Calculated properties

| compound | symmetry | system | theory | remark | result | experiment |
|---|---|---|---|---|---|---|
| monoclinic LuScTa₂O₈ | P2 | +1.5% uniaxial strain parallel to [001] | SevenNet-0 (machine-learned potential) | - | cell volume per atom 12.4 Å^3/atom | - |
| tetragonal Hg₂HfSe₄ | I4̄ | - | PET-OMAD-S (machine-learned potential) | - | c44 14.70 GPa; Poisson's ratio (Voigt–Reuss–Hill average) 0.298; polycrystalline longitudinal sound velocity 2.249 km s⁻¹; S-wave velocity of the polycrystalline material 1.206 km s⁻¹; Debye temperature ΘD from the average sound velocity 132.1 K | - |
| monoclinic La₃YO₆ | Cm | (001)-plane biaxial strain: +2% | PBEsol | - | largest Y–ligand distance in the first coordination shell 2.831 Å; strain along the (001) plane normal -1.037 % | - |
| wurtzite CdSe | P63mc | -1% uniaxial strain along [0001] | PBEsol | - | wavenumber of the lowest-lying optical phonon at the Brillouin zone centre (negative if imaginary) 32.33 cm-1 | - |
| tetragonal TiPt₂Pd | P4mm | with the lattice vectors of TiCo₂Pd | PBE | - | wavenumber of the lowest-lying optical phonon at the Brillouin zone centre (negative if imaginary) 107.1 cm-1 | - |
| InGaAl2N4 | Pm | - | r2SCAN | - | me* 0.25 m₀ | - |
| orthorhombic Sr₂HfTiO₆ | Amm2 | - | MACE-MPA-0 (machine-learned potential) | - | incompressibility 134 GPa | - |
| trigonal Se (elemental selenium) | P3₁21 | - | r2SCAN+rVV10 | doubtful: it relaxed to a cell whose proportions differ from the given one's by over 8% | cell volume per atom 26.8 Å^3/atom | volume 27.10 Å³/atom (diffraction) |
| cubic TaO₂ (tantalum(IV) oxide) | Pa3̄ | with the lattice vectors of RuO₂ | PBEsol | - | calculated Eg 0.00 eV | TaO2 (P42/mnm): band gap 0.3 eV (film, spectroscopic ellipsometry) |
| orthorhombic SnGe₂SiO₈ | Pmmm | (001)-plane biaxial strain: -1.5% | PBE0@PBE | - | calculated Eg 4.31 eV | - |
| monoclinic Co₂Pt₅RuSi₈ | Cm | - | MACE-MPA-0 (machine-learned potential) | - | incompressibility 190 GPa | - |
| orthorhombic Na₂Mg₂CSe | Pmm2 | - | PBEsol | - | unit-cell parameter a 4.052 Å; b 4.606 Å; c lattice constant 6.983 Å; crystal density 2.364 g/cm^3; average nearest-neighbor distance ⟨dNN⟩ 2.455 Å | - |
| fluorite-type cobalt disilicide | Fm3̄m | - | optB88-vdW | - | density of states within about 0.2 eV of the Fermi energy 0.356 states/eV per atom; average electron speed at the Fermi level 7.284 10⁵ m/s | - |
| Ir3O4 | Fd-3m | - | PBE | - | cell volume per atom 12.4 Å^3/atom | - |
| NbWS3Se | P3m1 | +3% biaxial strain in the (0001) plane | r2SCAN | - | density of states within about 0.2 eV of the Fermi energy 0.485 states/eV per atom | - |
| MoSSe | - | sheet, +1% biaxial strain in its plane | GFN1-xTB (tight binding) | - | me* 0.55 m₀ | - |
| rhombohedral Y (yttrium) | R3̄m | 6 GPa | PBEsol | - | density of states within about 0.2 eV of the Fermi energy 1.246 states/eV per atom; enthalpy relative to hcp -19.61 meV atom⁻¹ | - |
| tetragonal PrScAgZn | P4mm | - | SevenNet-l3i5 (machine-learned potential) | doubtful: it relaxed to a cell whose proportions differ from the given one's by over 8% | cell volume per atom 22.8 Å^3/atom | - |
| rock-salt lithium bromide | - | - | PBEsol | - | calculated lowest direct band-gap energy E_dir 4.997 eV | band gap 7.6 eV (NaCl structure) |
| Nb2P5 | Pnma | -1% biaxial strain in the (001) plane | PBE | - | density of states within about 0.4 eV of the Fermi energy 0.361 states/eV per atom; ΔE vs. the undeformed cell 3.184 meV atom⁻¹; average in-plane normal stress (+ tensile, − compressive) -3.156 GPa | - |
| Fe | I4/mmm | -3% biaxial strain in the (100) plane | r2SCAN | - | magnetization M 0.00 Bohr magnetons per atom | Fe (bct, I4/mmm): saturation moment per atom 2.2 μB (40 K, 0.8 nm film on MgO(001), Au capped, polarised neutron reflection) |
| low quartz (silicon(IV) oxide) | - | 10 GPa | r2SCAN+D3(BJ) | - | calculated lowest direct band-gap energy E_dir 7.225 eV | SiO2 (P42/mnm) at ambient pressure: optical gap 8.75 eV (single crystal, 290 K, optical absorption threshold) |
| tetragonal NaBiZr₂O₆ | P4mm | - | r2SCAN | - | unit-cell parameter a 5.822 Å; c lattice constant 4.250 Å; crystal density 5.884 g/cm^3; average nearest-neighbor distance ⟨dNN⟩ 2.105 Å | - |
| Sn2PbSeTe2 | P3m1 | - | PET-OMat-S (machine-learned potential) | without LO-TO splitting | highest-frequency Γ mode without LO–TO splitting 137 cm-1 | - |
| trigonal YScAlN₃ | P3m1 | - | PBEsol | doubtful: the gap is so narrow that the bands may be inverted | directionally averaged hole effective mass (harmonic mean) 0.421 m₀ | - |
| wurtzite-derived zinc silicon nitride | - | - | PBE | - | calculated Eg 3.20 eV | - |
| AlB5Sb6 | Amm2 | - | PBE+D3(BJ) | - | cell volume per atom 23.0 Å^3/atom | - |
| tetragonal Ca₂SnPCl₃ | P4/mmm | - | PET-MAD-S 1.6 (machine-learned potential) | - | ΔHf -1.76 eV atom⁻¹ | - |
| rhombohedral MgAc₄HgGe₂ | R3̄m | - | PET-OMat-S (machine-learned potential) | - | cell volume per atom 31.6 Å^3/atom | - |
| Zr4WC5 | R-3m | +1.2% uniaxial strain along [0001] | CHGNet 0.3.0 (machine-learned potential) | - | cell volume per atom 12.6 Å^3/atom | - |
| hexagonal MoN (molybdenum mononitride) | P6₃/mmc | (0001)-plane biaxial strain: +2% | PET-OMAD-S (machine-learned potential) | - | cell volume per atom 10.1 Å^3/atom | unstrained MoN (P63mc): volume 10.01 Å³/atom (diffraction) |
| monoclinic Fe₃CoB₄ | Pm | +2% uniaxial strain parallel to [001] | PBE | - | magnetization M 0.45 Bohr magnetons per atom | - |